Calculated properties

orthorhombic Ba₂HfTiRh₂Sb₄ (space group C222, no. 21) was studied in DFT-r2SCAN, where its average volume per atom equals 26.8 Å3/atom.
Within HSE06+D3(BJ), monoclinic Mg₆TeS₅ (space group Cm, no. 8) is found to have an average volume per atom of 23.6 Å3/atom.
Within r²SCAN+rVV10+SOC, Cs2HgClBr3 (space group Immm) (-1% biaxial strain in the (100) plane) is found to have an average volume per atom of 36.9 Å3/atom.
monoclinic Ba₂SiGeO₆ (space group P2₁, no. 4) was studied in DFT-PBEsol, where its average volume per atom equals 16.3 Å3/atom.
Within SG4, Ti2Pt2NiCuAl2 (space group P-4m2) (-1% uniaxial strain along [001]) is found to have an average volume per atom of 13.9 Å3/atom.
Within DFT-r2SCAN, tetragonal NaLaZrO₄ (space group P4/nmm, no. 129) is found to have an average volume per atom of 15.1 Å3/atom.
Within vdW-DF3-opt1, tetragonal CrSnGe (space group I4mm, no. 107) is found to have an average volume per atom of 16.2 Å3/atom.
Within DFT-PBEsol, AlBP2 (space group P3m1) (at 2.5 GPa) is found to have an average volume per atom of 15.4 Å3/atom.
beta-NbNO was studied in MS-B86bl, where its average volume per atom equals 10.8 Å3/atom. As measured, NbNO (P21/c) has a volume of 10.65 Å³/atom (diffraction).
cubic Si₄GeC₃ (space group P4̄3m, no. 215) ((001)-plane biaxial strain: +0.8%) was studied in r²SCAN+D3(BJ), where its average volume per atom equals 12.7 Å3/atom.
Within PET-OMat-S (machine-learned potential), rhombohedral Pd₅Si (space group R32, no. 155) is found to have an average volume per atom of 14.8 Å3/atom.
Within DFT-HSE06, tetragonal RbCl₂F (space group P4/mmm, no. 123) (ε_[100] = +1%, uniaxial) is found to have an average volume per atom of 28.1 Å3/atom.
AlB2N3 (space group Imm2) (at 5 GPa) was studied in DFT-PBEsol, where its average volume per atom equals 7.1 Å3/atom.
Within rVV10, triclinic BaPbBr₄ (space group P1̄, no. 2) is found to have an average volume per atom of 38.0 Å3/atom.
Within DFT (LDA), tetragonal IrNiCu (space group I4mm, no. 107) (under 5 GPa) is found to have an average volume per atom of 11.5 Å3/atom.
Within DFT-HSE06, orthorhombic Nb₂V₃Zn (space group Amm2, no. 38) is found to have an average volume per atom of 15.1 Å3/atom.